Calculated properties

PBEsol predicts that As_Se in PdSe (palladium(II) selenide) (P4₂/mmc) (doped with 2.78% arsenic) has a density of states within about 0.4 eV of the Fermi level of 0.448 states/eV per atom. r2SCAN gives Ru_Pd in pyrite-type palladium pernitride (Pa-3) (1 out of 16) (remark: doubtful) a substitution energy of 0.47 eV. Experimentally, undoped ZrSiO4 (I41/amd) has a band gap of 7.1 eV (estimate from synchrotron-excited luminescence spectra). BEEF-vdW predicts that Ga_Zr in zircon (ZrSiO₄) (1 out of 6) (remark: doubtful: the moment doesn't fit the electron count, so bands are partly filled on this k-mesh) has a calculated widest gap near the Fermi level of 3.391 eV and a calculated gap between filled and empty levels of 0.000 eV. r2SCAN gives a (110) film of AgIn5 (about 9 Å thick) (remark: doubtful) a density of states within about 0.2 eV of the Fermi level of 0.407 states/eV per atom. MS1 gives CsNa2H2F (Immm) (remark: doubtful: it includes the strain energy of another functional's geometry) a formation energy of -1.08 eV/atom. EAM (force field) predicts that the (110) face of MgZr₃Co₂ (P4/mmm) (6.5-Å-thick slab) has a surface energy of 1.71 J/m2. r2SCAN+rVV10 gives the (001) face of NbRhNi₂ (Pmmn) (4.6-Å-thick slab) a density of states within about 0.2 eV of the Fermi level of 0.730 states/eV per atom. r2SCAN predicts that K2PtTe2 (C2/m) has a lattice constant a of 8.885 Å, a lattice constant b of 10.31 Å and a lattice constant c of 3.988 Å. PET-MAD-S 1.6 (machine-learned potential) predicts that a neutral Zn vacancy (next to 4 Te) in HgZn4STe4 (Cm) (30-atom cell, from the pure elements) has a formation energy of 2.43 eV. HSE12 gives BaSrZnAl (R3m) a density of states within about 0.2 eV of the Fermi level of 0.841 states/eV per atom and a mean Fermi velocity of 3.162 10⁵ m/s. HISS predicts that the (110) face of Rb₃CrH₆ (Fm-3m) (6.2-Å-thick slab) has a largest spin moment on one atom of 2.433 μB. r2SCAN+D3(BJ) predicts that Ga_As⁰ (site 3 of 3) in GaAl₅P₃As₃ (Pm) (24-atom simulation cell) has a calculated widest gap near the Fermi level of 0.460 eV and a calculated gap between filled and empty levels of 0.000 eV. r2SCAN gives Ba2TiNbO6 (P4/mmm) a volume of 13.3 Å³/atom. r2SCAN gives the (100) face of MoCo₃ (Pmmn) (8.0-Å-thick slab) (remark: doubtful) a work function of 4.92 eV. Measurements on GdPt2Si2 (P4/nmm) find a = 4.183, c = 9.813 Å (diffraction). PBEsol predicts that GdPt₂Si₂ (P4/nmm) has a lattice constant a of 4.171 Å and a lattice constant c of 9.792 Å. PBEsol predicts that Ti₃VC₂Sb₂ (P3m1) has an elastic constant C33 of 266.5 GPa, an elastic constant C44 of 106.2 GPa, a Poisson's ratio (Hill average) of 0.282, a longitudinal speed of sound in a polycrystal of 6.245 km/s, a transverse speed of sound in a polycrystal of 3.443 km/s and an elastic Debye temperature of 472.0 K. PBEsol predicts that V_Cd⁰ (site 1 of 6) in Cd₆S₄SeTe (P3m1) (vs. pure elements, 36 atoms/cell) has a formation energy of 3.55 eV. r2SCAN gives the (100) face of ordered Cd₀.₈Hg₀.₂Se (I-4m2) (6.5-Å-thick slab) an electron affinity of 4.20 eV. PET-OMAD-S+D3(BJ) (machine-learned potential) predicts that the (100) face of α-cristobalite germanium dioxide (10.0-Å-thick slab) has a surface energy of 0.64 J/m2. SOGGA gives Se substituting for B in Sc3TlB (R-3m) (1 in 7) a density of states within about 0.4 eV of the Fermi level of 0.812 states/eV per atom. LDA gives a neutral Cd vacancy in a sheet of CdI2 (36-atom cell) (remark: doubtful: the moment doesn't fit the electron count, so bands are partly filled on this k-mesh) a calculated widest gap near the Fermi level of 2.319 eV and a calculated gap between filled and empty levels of 0.000 eV. r2SCAN gives the (110) face of Ru₂Rh₂NiAl₅ (P4mm) (4.2-Å-thick slab) a density of states within about 0.2 eV of the Fermi level of 0.726 states/eV per atom. PBEsol gives Y3PdAl5 (P-62m) an elastic constant C33 of 151.4 GPa, an elastic constant C44 of 85.26 GPa, a Poisson's ratio (Hill average) of 0.217, a longitudinal speed of sound in a polycrystal of 6.098 km/s, a transverse speed of sound in a polycrystal of 3.667 km/s and an elastic Debye temperature of 443.7 K. r2SCAN gives Li substituting for Ca (site 2 of 2) in Ca3As2P (P-62m) (1 in 18) a substitution energy of 2.05 eV.